Q: What does BEEF-vdW give for rhombohedral Zr2Au3In2 (space group R-3m)?
A: The formation energy from the elements is -0.27 eV atom⁻¹.

Q: What does HISS give for Cu2NiSiS3Te (space group Cm) (remark: doubtful)?
A: The theoretical bandgap is 1.31 eV.

Task: estimate the SCAN result for In2B2P3Sb (space group R3m) (remark: doubtful: it includes the strain energy of another functional's geometry).
Answer: formation energy from the elements 0.08 eV atom⁻¹

Task: estimate the DFT-r2SCAN result for monoclinic GaAl2As2Sb (space group Pm).
Answer: electron band mass 0.28 mₑ

Task: estimate the MACE-MPA-0 (machine-learned potential) result for B19 MoIr (space group Pmma) ((001) in-plane biaxial strain of -2%).
Answer: average volume per atom 14.5 Å³ per atom
Measurements on unstrained MoIr (Pmma) find a volume of 14.64 Å³/atom (diffraction).

Task: estimate the DFT-r2SCAN result for cubic Ca4Pt (space group Pm-3m) (remark: without LO-TO splitting).
Answer: highest optical phonon frequency at Γ 216 cm-1

Q: What does PET-MAD-S 1.6 (machine-learned potential) give for HfCu2Zn (space group P4/mmm)?
A: The average volume per atom is 14.9 Å³ per atom.

Q: What does DFT-HSE06 give for Nb6PtSn (space group Pm-3)?
A: The average volume per atom is 17.7 Å³ per atom.

Task: estimate the mBEEF result for hexagonal SrMgAl4 (space group P6/mmm).
Answer: electronic density of states near the Fermi level (within about 0.2 eV) 0.399 states/eV per atom

Task: estimate the DFT-r2SCAN result for SrAuSi (space group P63/mmc).
Answer: frequency of the lowest Γ-point optical mode (negative values denote imaginary frequencies) 53.26 cm-1

Task: estimate the DFT-PBEsol result for tetragonal La2NiCuC (space group P4/mmm).
Answer: frequency of the lowest Γ-point optical mode (negative values denote imaginary frequencies) 24.68 cm-1

Task: estimate the DFT-PBEsol result for triclinic Cs2Sn2Te5S (space group P1).
Answer: electron band mass 0.55 mₑ

Task: estimate the GW (G0W0@r2SCAN) result for cubic TiAuAl (space group F-43m) (using the HfAuAl cell parameters).
Answer: theoretical minimum vertical band gap 1.299 eV

Q: What does PET-MAD-S 1.6 (machine-learned potential) give for tetragonal CaBeSi2As4 (space group I-4)?
A: The elastic stiffness c44 is 24.73 GPa, the Poisson's ratio (Hill) is 0.390, the longitudinal wave velocity of the polycrystalline aggregate is 4.579 km s⁻¹, the transverse acoustic velocity vT in polycrystalline form is 1.946 km s⁻¹ and the θD^el is 230.8 K.

Q: What does DFT-HSE06 give for orthorhombic Ba4SeTe3 (space group Cmmm) ((001) in-plane biaxial strain of -0.8%)?
A: The theoretical bandgap is 2.38 eV.

Task: estimate the DFT-PBEsol result for tetragonal hafnium titanate (space group I-4m2).
Answer: average volume per atom 12.6 Å³ per atom

Q: What does MACE-MPA-0 (machine-learned potential) give for Cs3Li3Sb2 (space group R-3m)?
A: The average volume per atom is 39.9 Å³ per atom.

Q: What does DFT-r2SCAN give for orthorhombic HfZrTi2Ta4Ge4 (space group Amm2)?
A: The crystallographic density Dx is 10.74 g/cm³, the mean nearest-neighbour distance is 2.712 Å, the cell length a is 5.417 Å, the b-axis length is 5.417 Å, the lattice parameter c is 14.55 Å and the average distance from Hf to its 5 nearest neighbors is 2.750 Å.

Task: estimate the B3PW91 result for rhombohedral Ba4SrTe5 (space group R-3m) (uniaxial strain ε = +1.2% along [0001]).
Answer: theoretical bandgap 2.78 eV

Q: What does DFT-r2SCAN give for tetragonal PtAl (space group P4/nmm)?
A: The electronic density of states near the Fermi level (within about 0.2 eV) is 0.253 states/eV per atom, the average band velocity magnitude at EF is 10.76 10⁵ m/s, the direction-averaged Drude plasma frequency is 7.572 eV, the basal-plane Drude plasma energy ħω_p is 7.634 eV, the free-carrier plasma energy in the c direction is 7.448 eV and the direction-averaged ρλ is 9.813 10⁻¹⁶ Ω m².

Task: estimate the DFT-PBEsol result for rhombohedral PtAuAg2 (space group R3m).
Answer: cell length a 2.812 Å, lattice parameter c 28.34 Å, crystallographic density Dx 15.61 g/cm³ and mean nearest-neighbour distance 2.812 Å

Task: estimate the HISS result for orthorhombic Y3C (space group Immm).
Answer: average volume per atom 25.9 Å³ per atom

Task: estimate the rVV10 result for tetragonal Ti2InGa (space group P4/mmm).
Answer: electronic density of states near the Fermi level (within about 0.2 eV) 0.780 states/eV per atom and average band velocity magnitude at EF 3.163 10⁵ m/s

Task: estimate the DFT-HSE06 result for ZnMoO4 (space group P2/c).
Answer: cell length a 4.701 Å, b-axis length 5.781 Å, lattice parameter c 4.854 Å, crystallographic density Dx 5.674 g/cm³, mean nearest-neighbour distance 1.837 Å and conventional-cell β 90.53 deg
Experiment gives it a = 4.699, b = 5.749, c = 4.904 Å (powder X-ray diffraction, on the paper's own axes). Experiment gives ZnMoO4 (P-1) a density of 4.34 g/cm³.